Calculated properties

We ran PBE+D3(BJ) on SnS2 [Fd-3m] (remark: doubtful) and found that its low-frequency dielectric constant is 13.9. When SnS2 (P-3m1) is measured, the static permittivity is 17.8 (in the basal plane).

When monoclinic Pt1 S4 Zr1 [C2/m] (uniaxial strain ε = -1.6% along [001]) is calculated with rVV10, the length of lattice vector a is 12.72 Å, the unit-cell edge length b is 3.663 Å, the c is 5.933 Å, the ρ is 5.390 g/cm³, the mean nearest-neighbour distance is 2.486 Å and the minimum distance from Zr to its nearest neighbors is 2.574 Å.

We ran PBE0@PBE on cubic perovskite BaZrO₃ and found that its theoretical smallest valence-to-conduction band gap at the same k-point is 6.017 eV. In experiments on BaZrO3 (Pm-3m), the smallest direct gap is 4.86 eV (cubic perovskite, UV-visible transmittance).

When tetragonal Al4 Ni4 Y1 Zn4 [I4/mmm] is calculated with GGA-PBE, the max. atomic spin moment ms is 0.000 μ_B.

We ran GW (G0W0 from PBEsol) on trigonal Mg1 S2 Se1 Zn2 [P3m1] and found that its theoretical smallest valence-to-conduction band gap at the same k-point is 2.562 eV.

We ran RPBE on SC16 GaAs and found that its atomic volume is 23.3 Å³/atom. Experimentally, GaAs (F-43m) has a volume of 22.59 Å³/atom (diffraction).

When CuAu-I ordered In₀.₅Ga₀.₅As is calculated with LDA, the length of lattice vector a is 4.111 Å, the c is 5.851 Å, the ρ is 5.615 g/cm³ and the mean nearest-neighbour distance is 2.491 Å.

We ran GGA-PBEsol on ScGaAl6N8 [C2/m] and found that its length of lattice vector a is 9.215 Å, its unit-cell edge length b is 4.177 Å, its c is 8.230 Å, its ρ is 4.553 g/cm³, its mean nearest-neighbour distance is 2.012 Å and its angle between the a and c axes of the conventional cell is 116.5 degrees.